DFT results

crystal, symmetry, case, method, volume [Å³ per atom], experiment
orthorhombic cobalt iron ruthenium sulfide (Co2FeRuS5), Pca2_1, -, r2SCAN+rVV10, 17, -
monoclinic SrCeMnCrO6, Pc, -, r2SCAN+U, 12, -
monoclinic K2Pt3HfTe2S4, C2/m, -, r2SCAN+rVV10, 25, -
CoPdZn2, P4/mmm, -, r2SCAN meta-GGA, 13, -
triclinic tungsten oxide (W3O5), P-1, -, r2SCAN meta-GGA, 12, -
triclinic Li2BiIO5, P1, -, r2SCAN meta-GGA, 13, -
monoclinic zirconium oxide (ZrO2), P2_1/m, non-spin-polarized, r2SCAN+rVV10, 12, ZrO2 (P21/c): volume = 11.88 Å³/atom (diffraction)
tetragonal strontium titanium rhenium oxide (Sr2TiReO6), I4/m, -, r2SCAN meta-GGA, 12, -
triclinic nickel hafnium oxide (Ni3HfO5), P-1, -, r2SCAN+U, 10, -
rhombohedral aluminum molybdenum oxide (Al3MoO6), R-3, -, r2SCAN meta-GGA, 9, -
monoclinic strontium cobalt scandium nitride (Sr2Co2ScN3), C2/m, -, r2SCAN meta-GGA, 16, -
monoclinic strontium oxide (SrO2), C2, -, r2SCAN meta-GGA, 15, SrO2 (I4/mmm): volume = 13.76 Å³/atom (diffraction)
cubic intermetallic Nb6BeSn, Pm-3, -, r2SCAN meta-GGA, 17, -
triclinic Sr2MgO2(SO4), P-1, -, r2SCAN meta-GGA, 13, -
ReMnGe2, C2/m, -, r2SCAN meta-GGA, 15, -
monoclinic BaTeO2(SO4), P2_1/c, -, r2SCAN+rVV10, 16, -
monoclinic gallium hafnium tantalum nitride (Ga2HfTaN5), Pc, -, r2SCAN meta-GGA, 12, -
monoclinic hafnium tantalum molybdenum selenide (HfTaMoSe6), C2, -, r2SCAN+rVV10, 23, -
CaFe2O4, P21, -, r2SCAN+U, 14, -
monoclinic BiCrBPTe6, P2_1, -, r2SCAN+rVV10, 28, -
tetragonal AlPO4, I4/m, -, r2SCAN+rVV10, 19, "AlPO4 (P3221): volume = 12.88 Å³/atom (298 K, diffraction)"
rhombohedral barium titanium phosphide (BaTiP2), R-3m, -, r2SCAN meta-GGA, 23, -
Ni5SnO4(BO3)2, Pnma, -, r2SCAN+U, 10, volume = 9.66 Å³/atom (diffraction)
tetragonal barium niobium oxide (Ba2Nb2O5), I4/mmm, -, r2SCAN meta-GGA, 15, -
trigonal Cs20P6SI14, P-3, -, r2SCAN meta-GGA, 52, -
InAlHfO5, P2/m, -, r2SCAN+rVV10, 13, -
orthorhombic CuGeO3, Pmma, -, r2SCAN+U, 12, volume = 11.98 Å³/atom (diffraction)
monoclinic manganese iron oxide (Mn3Fe9O16), P2, -, r2SCAN+U, 11, -
rhombohedral intermetallic ZrNb2Fe5, R-3m, -, r2SCAN meta-GGA, 14, -
orthorhombic barium niobium cobalt arsenide (BaNb2Co2As4), Amm2, non-spin-polarized, r2SCAN meta-GGA, 20, -
beta-GeS2, -, non-spin-polarized, r2SCAN+rVV10, 26, GeS2 (P21/c): volume = 25.78 Å³/atom (diffraction)
orthorhombic yttrium aluminum nitride (Y3AlN4), Cmc2_1, -, r2SCAN meta-GGA, 14, -